First-principles data

compound  symmetry  system  method  remark  result  observed
MnRuNiAl  F-43m, no. 216  uniaxially strained by +1.5% along [001]  r2SCAN  -  electronic density of states near the Fermi level (within about 0.2 eV) 0.398 states/eV per atom; average Fermi velocity 1.989 10⁵ m/s; spin polarization near the Fermi level 75.30 %; maximum spin magnetic moment on a single atom 3.496 Bohr magnetons; strain energy 1.687 meV atom⁻¹; uniaxial stress (tension positive) 2.758 GPa  -
SrRuTeO6  P312, no. 149  -  HSE06  -  calculated band gap 1.90 eV  -
ordered Ba0.5Sr0.5Te  R-3m, no. 166  -  r2SCAN  without LO-TO splitting  highest phonon wavenumber at q = 0 (without LO–TO splitting) 133 cm^-1  -
Mg2Y3In  P-3m1, no. 164  -  PET-OMAD-S (machine-learned potential)  -  incompressibility 46 GPa  -
WAu5  Cmmm  on the lattice of WIr5  r2SCAN  without LO-TO splitting  highest phonon wavenumber at q = 0 (without LO–TO splitting) 221 cm^-1  -
La2Pd2GeAs  P-6m2, no. 187  -  HSEsol+SOC  -  calculated band gap 0.00 eV  -
W4Nb3  R-3m, no. 166  -  PET-OMAD-S (machine-learned potential)  -  mean atomic volume 16.4 Å³ per atom  -
Mg3Zn2SeTe4  R3m  -  HSE06  -  calculated band gap 1.66 eV  -
BaYAu2  P4/mmm, no. 123  -  HSE06  without LO-TO splitting  highest phonon wavenumber at q = 0 (without LO–TO splitting) 137 cm^-1  -
Co4As3PSeS3  R3  -  PBE0-1/3  -  Debye temperature derived from elastic moduli 602.7 K  -
Cd6Se2Te3S  C2, no. 5  -  optB86b-vdW  -  electronic density of states near the Fermi level (within about 0.4 eV) 0.281 states/eV per atom  -
Mg3ZrTi2N6  C2/m, no. 12  -  PBEsol  -  incompressibility 203 GPa  -
NaScSe2  R-3m, no. 166  -  LAK  -  mean atomic volume 23.5 Å³ per atom  -
CoSn2  I4/mcm, no. 140  -  MACE-MPA-0 (machine-learned potential)  -  ΔH_f -0.07 eV atom⁻¹  -
Sr2SnO4  P21/m, no. 11  -  r2SCAN  -  ΔH_f -2.43 eV atom⁻¹  -
CsCuCdSe2  Cmme, no. 67  -  PET-OMat-S (machine-learned potential)  without LO-TO splitting  highest phonon wavenumber at q = 0 (without LO–TO splitting) 297 cm^-1  -
CaGa3  Pm-3m, no. 221  -  MS1  -  mean atomic volume 20.1 Å³ per atom  -
PdSi  Cmcm, no. 63  -  r2SCAN  -  electronic density of states near the Fermi level (within about 0.2 eV) 0.278 states/eV per atom; average Fermi velocity 5.708 10⁵ m/s; isotropically averaged Drude plasma energy 4.238 eV; orientationally averaged ρλ figure of merit 19.25 10⁻¹⁶ Ω m²  -
KTaO3  Cmmm  -  SevenNet-l3i5 (machine-learned potential)  -  ΔH_f -2.64 eV atom⁻¹  KTaO3 (perovskite, Pm-3m): formation enthalpy -1408 kJ/mol (powder, calorimetry)
CdI2-type SiS2  P-3m1  +3.6% shear strain between [11-20] and [0001]  HSE06  -  calculated band gap 2.22 eV  -
CaTiSb2  R3m, no. 160  -  HSE12  -  electronic density of states near the Fermi level (within about 0.2 eV) 0.236 states/eV per atom; average Fermi velocity 4.855 10⁵ m/s  -
TaPd6Al  P4/mmm  -  r²SCAN+SOC  -  ΔH_f -0.59 eV atom⁻¹  -
Mg3BN3  P4/mmm, no. 123  uniaxially strained by +1.2% along [110]  HSE06  -  calculated minimum direct band gap 1.410 eV  -
TaGe  Fm-3m, no. 225  -  MS2  -  electronic density of states near the Fermi level (within about 0.2 eV) 0.601 states/eV per atom; average Fermi velocity 6.105 10⁵ m/s  -